Computed values

Task: estimate the optB88-vdW result for PtSe₂Te₄Ti₂ in P3m1, no. 156.
Answer: density of electronic states g(E) within roughly 0.2 eV on either side of the Fermi level 0.455 states/eV per atom

Q: What does DFT-PBEsol give for Ge₃N₈Si₃ in Cc, no. 9 (biaxial ε_∥ = +3%, (001) plane) (remark: doubtful)?
A: The direction-averaged hole mass m_h (harmonic mean) is 1.221 mₑ.

Q: What does DFT (LDA) give for CaO₂Zn in Cmmm, no. 65?
A: The minimum optical phonon frequency ω_min at the Γ point (imaginary modes negative) is 58.80 1/cm.

Q: What does DFT-PBEsol give for Ga₅InN₆ in P3m1, no. 156?
A: The formation energy per atom is -0.47 eV per atom.

Task: estimate the DFT-PBEsol result for a sheet of SnO2 (+2% uniaxial strain in its plane, at right angles to a shortest lattice vector).
Answer: theoretical band gap 2.70 eV

Task: estimate the DFT (LDA) result for Cd₃Cu₃P₄ in P4̄2m, no. 111 (under 4 GPa) (remark: doubtful).
Answer: density of electronic states g(E) within roughly 0.2 eV on either side of the Fermi level 0.446 states/eV per atom

Q: What does vdW-DF-cx give for LaB₆ (lanthanum hexaboride) in Pm3̄m, no. 221 (biaxial ε_∥ = +3%, (001) plane)?
A: The density of electronic states g(E) within roughly 0.2 eV on either side of the Fermi level is 0.139 states/eV per atom.

Q: What does PBE+D3(BJ) give for Be₄O₇Te in F4̄3m, no. 216?
A: The volume per atom is 9.2 A^3/atom.
In the lab, it shows a volume of 9.06 Å³/atom (diffraction).

Task: estimate the DFT (LDA) result for Ir₂NbZr in Amm2, no. 38.
Answer: theoretical band gap 0.00 eV

Task: estimate the SevenNet-l3i5+D3(BJ) (machine-learned potential) result for ScInN2 in C2/m (+1.6% uniaxial strain along [001], other dimensions held).
Answer: E_strained − E_unstrained 2.795 meV/atom and uniaxial stress (tension positive) 4.613 GPa

Task: estimate the RPBE result for AsClGaLi in I2₁2₁2₁, no. 24 (biaxial ε_∥ = -2%, (010) plane).
Answer: E_strained − E_unstrained 2.158 meV/atom and mean in-plane stress (negative in compression) -0.710 GPa

Q: What does PET-OMat-S (machine-learned potential) give for NbTi3Se8 in P-4m2 (at 1 GPa)?
A: The volume per atom is 21.5 A^3/atom.

Task: estimate the DFT-PBE result for FeNi₉Pt₂ in P4/mmm, no. 123 (ε_[001] = -1%, uniaxial).
Answer: cell length a 3.635 Å, unit-cell parameter c 10.73 Å, ρ 11.41 g/cm3, ⟨d_NN⟩ 2.525 Å, shortest center-to-vertex distance in the Ni coordination polyhedron 2.482 Å and first-shell Ni bond distance (max.) 2.602 Å

Q: What does PET-MAD-S 1.6 (machine-learned potential) give for Li2SiWO6 in P4/m?
A: The Hill shear modulus is 133.1 GPa, the Young's modulus (Voigt–Reuss–Hill average) is 320.9 GPa, the elastic constant C11 is 328.6 GPa, the elastic constant C12 is 99.04 GPa, the elastic constant C13 is 79.66 GPa and the elastic constant C33 is 473.8 GPa.

Task: estimate the DFT-PBE result for CsCl-type ruthenium monoaluminide (biaxial ε_∥ = +2.4%, (001) plane).
Answer: minimum optical phonon frequency ω_min at the Γ point (imaginary modes negative) 285.8 1/cm

Task: estimate the DFT-PBE result for CuIn in R3̄m, no. 166 (under 10 GPa).
Answer: relative volume variation -10.80 %

Q: What does DFT (r2SCAN) give for LiAlTe₂ (lithium aluminum ditelluride) in R3m, no. 160?
A: The formation energy per atom is -0.75 eV per atom.

Q: What does revPBE+D3 give for a free-standing 2D crystal of BiInSe₂Te (-1% equibiaxial in-plane strain) (remark: doubtful: the k-points may have missed a band edge, or a crossing of bands)?
A: The VBM depth below vacuum is 5.61 eV.

Q: What does DFT-PBEsol give for Mo₂NbReS₈ in P6̄m2, no. 187 (remark: doubtful: it includes the strain energy of another functional's geometry)?
A: The formation energy per atom is -0.87 eV per atom.

Q: What does optB88-vdW give for Pt₅SSe₆Te₃ in P3m1, no. 156?
A: The density of electronic states g(E) within roughly 0.4 eV on either side of the Fermi level is 0.345 states/eV per atom.

Task: estimate the r2SCAN+D3(BJ) result for NbSe₈TaW₂ in Pmm2, no. 25 (biaxial ε_∥ = -2.4%, (010) plane).
Answer: density of electronic states g(E) within roughly 0.4 eV on either side of the Fermi level 0.345 states/eV per atom, E_strained − E_unstrained 18.42 meV/atom and mean in-plane stress (negative in compression) -5.841 GPa

Task: estimate the MACE-MPA-0 (machine-learned potential) result for Al₃N₅Y₂ in R3̄m, no. 166.
Answer: formation energy per atom -1.21 eV per atom

Task: estimate the PET-OMat-S (machine-learned potential) result for AgCrSSe in R3m, no. 160.
Answer: volume per atom 18.8 A^3/atom

Q: What does PBEsol+D3 give for Mg₂O₃Zn in P3m1, no. 156 ((0001) in-plane biaxial strain of +1.6%, no out-of-plane cell relaxation)?
A: The theoretical band gap is 1.89 eV.